DFT results

HfSSe (P2$_{1}$/m, #11) | SevenNet-0+D3(BJ) (machine-learned potential) | cell volume per atom: 22.7 Å³/atom
Ni2GeSi (P21/m) | PBEsol | unit cell dimension a: 5.181 Å | lattice parameter b: 3.412 Å | unit-cell parameter c: 5.641 Å | density: 7.264 g/cm³ | mean NN distance: 2.290 Å | angle β between the conventional lattice vectors a and c: 90.08 degrees
ordered Ge$_{0.5}$Si$_{0.5}$O$_{2}$ (Cmmm, #65), (100) slab, 12.3 Å film | LDA | calculated electronic band gap: 2.49 eV
wurtzite mercury sulfide (P6$_{3}$mc, #186), (10-10) slab, 11.0 Å film | PBE | mean NN distance: 2.524 Å | film thickness (nucleus to nucleus): 9.013 Å | closest atom–atom distance: 2.458 Å
Ge2STe (Cm), In substituting for Ge (site 1 of 2), 1 in 18 | PBE (remark: doubtful: it includes the strain energy of another functional's geometry) | substitutional energy: -0.05 eV
layered hexagonal aluminum nitride, (0001) slab, 18.8 Å film | HSE06@PBE | calculated direct band gap: 4.260 eV [experiment: AlN (F-43m): smallest direct gap = 5.93 eV (film, spectroscopic ellipsometry)]
ZrWTi2C4 (R-3m) | PET-OMat-S (machine-learned potential) | cell volume per atom: 10.9 Å³/atom
CrMo$_{7}$N$_{8}$ (Cm, #8), substitutional F on the N site (site 5 of 6), 1 in 16 | PBE | substitutional energy: -0.13 eV
ThCr2Si2-type LaCo2P2 (I4/mmm) | PBE | net magnetic moment μ: 0.18 μB per atom [experiment: net moment = 0.184 μB/atom (at 2 K, from Arrott plots of the magnetisation, on a single crystal)]
vanadium nitride (P6$_{3}$mc, #186), (11-20) slab, 7.4 Å film | BLYP | D(E) averaged from about 0.2 eV below to about 0.2 eV above E$_{F}$: 0.869 states/eV per atom
21R-SiC (R3m), Al substituting for Si (site 5 of 7), 4.76% Al | PBE (remark: doubtful) | net spin magnetization integrated over the cell: 0.196 μB | highest spin magnetic moment among all atomic sites: 0.039 μB
Mg7V (Fm-3m), Na substituting for Mg (next to 12 Mg), 14.3% Na | PBEsol (remark: not the ground state) | D(E) averaged from about 0.4 eV below to about 0.4 eV above E$_{F}$: 0.617 states/eV per atom | DOS spin polarization near E$_{F}$: -3.78 % | net spin magnetization integrated over the cell: 2.653 μB | highest spin magnetic moment among all atomic sites: 2.339 μB
Sn4GeSi3 (R3m), Sb substituting for Si (next to 3 Ge and 1 Si), under +1% of biaxial strain in the (0001) plane, 1 in 12 | r2SCAN (remark: doubtful) | D(E) averaged from about 0.4 eV below to about 0.4 eV above E$_{F}$: 0.195 states/eV per atom
ordered W$_{0.5}$Mo$_{0.5}$N (P6$_{3}$/mmc, #194), substitutional S on the N site, 1 in 16 | vdW-DF2 | D(E) averaged from about 0.4 eV below to about 0.4 eV above E$_{F}$: 0.408 states/eV per atom
PdAu2AgCu2Sn2 (Pm) | PBE | mean separation ⟨d⟩ between palladium and its 12 closest neighbors: 2.917 Å | mean separation ⟨d⟩ between gold and its 12 closest neighbors: 2.918 Å
GeSb$_{2}$S$_{2}$Te$_{2}$ (R3m, #160), isolated sheet, 1 layer | TPSS (remark: doubtful) | ionization potential (IP): 6.32 eV
Al$_{2}$GaP$_{3}$ (I-4m2, #119), (100) slab, 3.9 Å film | PBE | ionization potential (IP): 5.92 eV
Hf2ZrTiSi4 (Pm), neutral Si vacancy (site 1 of 4), 32-atom cell | PBEsol | D(E) averaged from about 0.4 eV below to about 0.4 eV above E$_{F}$: 0.462 states/eV per atom
yttrium tantalate (P2/c, #13) | LDA | unit cell dimension a: 5.047 Å | lattice parameter b: 5.334 Å | unit-cell parameter c: 5.227 Å | density: 7.929 g/cm³ | mean NN distance: 1.956 Å | angle β between the conventional lattice vectors a and c: 96.44 degrees [experiment: a = 5.109, c = 5.296 Å (powder, synchrotron X-ray diffraction, on the paper's own axes); YTaO4 (M' monoclinic, P2/c): density = 7.55 g/cm³ (lightly doped phosphor)]
AgZr$_{3}$ (P4/mmm, #123), under -1% of biaxial strain in the (001) plane | PBE | D(E) averaged from about 0.4 eV below to about 0.4 eV above E$_{F}$: 1.279 states/eV per atom
AlGa$_{2}$In$_{3}$N$_{6}$ (Cm, #8), substitutional Pb on the In site (site 1 of 3), 1 in 9 | r2SCAN | unit cell dimension a: 12.37 Å | lattice parameter b: 3.348 Å | unit-cell parameter c: 8.044 Å | average of the 4 shortest interatomic distances from the doping site: 2.199 Å | per-atom volume change ΔV/V$_{0}$: 1.355 %
MgHg$_{2}$Te$_{3}$ (P3m1, #156), neutral Hg-on-Mg antisite defect, 24-atom cell | PBEsol | calculated energy gap between occupied and unoccupied states: 0.000 eV
Pt2GeSi (Pmma), (100) surface, 9.8 Å film | rev-vdW-DF2 (remark: doubtful: it includes the strain energy of another functional's geometry) | E$_{surf}$: 0.84 J/m²
zinc-blende ZnSe (F-43m), (110) surface, 12.2 Å film | PBE | mean NN distance: 2.444 Å | film thickness (nucleus to nucleus): 10.48 Å | closest atom–atom distance: 2.416 Å
LaNiGa2 (Cmmm), (100) surface, 10.7 Å film | PBE | calculated electronic band gap: 0.00 eV
Pb2SSe (P3m1), (11-20) surface, 10.1 Å film | PBEsol | conduction band minimum below the vacuum level: 3.06 eV
Sr-122 (I4/mmm, #139) | PBE (remark: doubtful) | D(E) averaged from about 0.2 eV below to about 0.2 eV above E$_{F}$: 0.612 states/eV per atom
HfZr2N3 (P-3m1), (10-10) surface, 11.1 Å film | PBEsol | E$_{surf}$: 2.79 J/m²
TiPtGe (R3m), neutral O interstitial, under -0.5% of biaxial strain in the (111) plane, 24-atom cell, from the pure elements | PBE (remark: doubtful: it includes the strain energy of another functional's geometry) | E$_{form}$: 0.07 eV
Ba4Sn3PbS8 (P1) | r2SCAN | cell volume per atom: 29.9 Å³/atom
Ti5C2N3 (Immm) | MACE-MPA-0 (machine-learned potential) | formation energy from the elements: -1.46 eV atom⁻¹
CrHf$_{2}$N$_{3}$ (P-3m1, #164), (10-10) slab, 5.5 Å film | PBE | work function Φ: 3.51 eV